DFT results

DFT-PBEsol gives Ag3Co4 in #139 an electronic DOS in a window of about ±0.2 eV centered on the Fermi energy of 0.743 states/eV per atom, a degree of spin polarisation around EF of -59.50 % and a largest local spin magnetic moment μ_spin of 1.698 μ_B.
PBEsol+DMFT gives Mn6GaSn in P4/mmm (remark: not the ground state) a calculated VBM–CBM gap of 0.0 eV.
DFT-r2SCAN predicts that GaYO3 in #74 has a density of 6.195 g cm⁻³, a mean nearest-neighbour (NN) spacing of 2.018 Å, a cell length a of 5.346 Å, a b lattice parameter of 7.717 Å, a lattice parameter c of 5.369 Å and an Y-site bond length averaged over the 5 nearest neighbours of 2.301 Å.
SevenNet-0 (machine-learned potential) predicts that Zn2GePbP4 in #82 has a volume per atom of 23 Å³ per atom.
DFT-r2SCAN gives Ba4N2BrI in R-3m (on the lattice of Sr4N2BrI) a calculated smallest valence-to-conduction band gap at the same k-point of 0.741 eV.
DFT-HSE06 predicts that NiCo4Fe in #191 has a calculated VBM–CBM gap of 0.0 eV.
DFT (LDA) predicts that Zr3TiSSe7 in #156 ((0001) in-plane biaxial strain of +3.6%) (remark: doubtful: the gap is so narrow that the bands may be crossed or inverted) has a calculated VBM–CBM gap of 0.1 eV.
DFT-r2SCAN predicts that chalcopyrite MgSiP2 has a directionally averaged hole effective mass (harmonic mean) of 0.370 m₀.
DFT-r2SCAN predicts that MoY3O6 in #148 ((10-10) in-plane biaxial strain of +2%) (remark: doubtful: a missing or small moment may come from starting with too little spin, or none) has a lattice parameter c of 9.604 Å, a density of 5.700 g cm⁻³, a mean nearest-neighbour (NN) spacing of 2.133 Å, a minimum first-shell distance around Mo of 1.944 Å, a maximum distance from Mo to its first-shell neighbors of 2.218 Å and a lattice strain Δd/d0 of the (10-10) planes of -2.426 %.
DFT-PBEsol predicts that Cu2BaGeS4 in #121 has an E_form of -0.8 eV per atom.
AM05 gives RhNiMnTa in #119 a net magnetization of 0.0 μB/atom.
DFT-r2SCAN gives Sn2Hf3O10 in #166 a calculated VBM–CBM gap of 3.1 eV.
rVV10 predicts that C7H6ClN3O4S2 in #1 ((001) in-plane biaxial strain of +0.5%) (remark: doubtful) has a directionally averaged hole effective mass (harmonic mean) of 5.223 m₀.
PET-OMat-S (machine-learned potential) predicts that Al4Ni3Ru in #123 has a GH of 88.87 GPa, a Young's modulus (Voigt–Reuss–Hill average) of 226.6 GPa, an elastic modulus C11 of 253.3 GPa, an elastic modulus C12 of 117.6 GPa, an elastic modulus C13 of 134.0 GPa and an elastic modulus C33 of 234.2 GPa.
optPBE-vdW gives scrutinyite (PbO2) ([001] axis strained uniaxially by -0.8%) a volume per atom of 14 Å³ per atom. As measured, unstrained PbO2 (Pbcn) has a volume of 13.49 Å³/atom (diffraction).
DFT-r2SCAN predicts that AuPt5 in #189 (with the lattice vectors of Pt5Cu) has an electronic DOS in a window of about ±0.2 eV centered on the Fermi energy of 1.552 states/eV per atom, a GH of 50.73 GPa, a Young's modulus (Voigt–Reuss–Hill average) of 144.7 GPa, an elastic modulus C11 of 411.7 GPa, an elastic modulus C12 of 329.5 GPa and an elastic modulus C13 of 253.6 GPa.
SevenNet-l3i5 (machine-learned potential) predicts that Ga2NiCo2CuFe2 in #115 has a lowest ω_opt(Γ) (< 0 if imaginary) of 124.4 cm^-1.
MACE-MPA-0 (machine-learned potential) predicts that PbPt5P in #123 has an elastic modulus C44 of 32.36 GPa, a VRH Poisson's ratio of 0.400, a vL (polycrystal) of 3.759 km/s, an isotropic aggregate VS of 1.534 km/s and a ΘD (elastic) of 202.1 K.
GFN1-xTB (tight binding) gives In6AsP5 in P31m a volume per atom of 27 Å³ per atom.
DFT (LDA) predicts that S in C2/m has a calculated VBM–CBM gap of 0.0 eV. Experiment gives S (native sulfur, Fddd) a band gap of 2.6 eV (approximate).
EAM (force field) predicts that hcp Cu has a volume per atom of 12 Å³ per atom. In experiments on Cu (Fm-3m), the volume is 11.83 Å³/atom (diffraction).
TPSS predicts that Pb4Au4Sr3Ba in #12 has an electronic DOS in a window of about ±0.4 eV centered on the Fermi energy of 0.550 states/eV per atom.
DFT-HSE06 predicts that Sc4ZnMgSe8 in #216 ((001) in-plane biaxial strain of +1%) has a calculated smallest valence-to-conduction band gap at the same k-point of 1.456 eV.
DFT-r2SCAN gives NiPd2 in #62 (FM ordering) an E_form of 0.0 eV per atom.